Crystal & Symmetry & System & Theory & Remark & Magnetic moment [μB per atom] & lab value \\
\hline
monoclinic NiC$_{4}$N$_{2}$H$_{8}$O$_{4}$ & C2/m & ultrathin sheet, 1-layer & HSEsol & - & 0.11 & - \\
orthorhombic FeB & Cmcm & - & MS-B86bl & - & 0.69 & FeB (beta-FeB type, Pnma): saturation moment per atom 0.55 μB (4 K, magnetometry) \\
L12 MnPd$_{3}$ & Pm$\bar{3}$m & - & r2SCAN & - & 1.26 & - \\
Cs2RuF2I2Br2 & Fmmm & - & r2SCAN0 & - & 0.22 & - \\
rhombohedral CoPtNi$_{5}$ & R3m & - & PBEsol & - & 0.75 & - \\
orthorhombic NbCo$_{2}$Ni$_{2}$Ag & Imm2 & - & PBEsol & - & 0.21 & - \\
rhombohedral Ca$_{2}$MnI$_{6}$ & R$\bar{3}$ & - & HISS & - & 0.56 & - \\
AgMnBr3 & C2/m & - & PBEsol & - & 1.00 & - \\
monoclinic Mn$_{2}$VS$_{4}$ (001) & C2/m & 15.6 Å thick layer & r2SCAN & - & 1.57 & - \\
tetragonal Zr$_{4}$VCN$_{4}$ & I4mm & - & PBEsol & - & 0.03 & - \\
rhombohedral Mn$_{3}$Ga$_{4}$ (10$\bar{1}$1) & R$\bar{3}$m & 7.1 Å thick layer & HISS & - & 1.72 & - \\
CsVI3 & P63/mmc & (10-10) surface, 13.8 Å film & mBEEF & not the ground state & 0.60 & - \\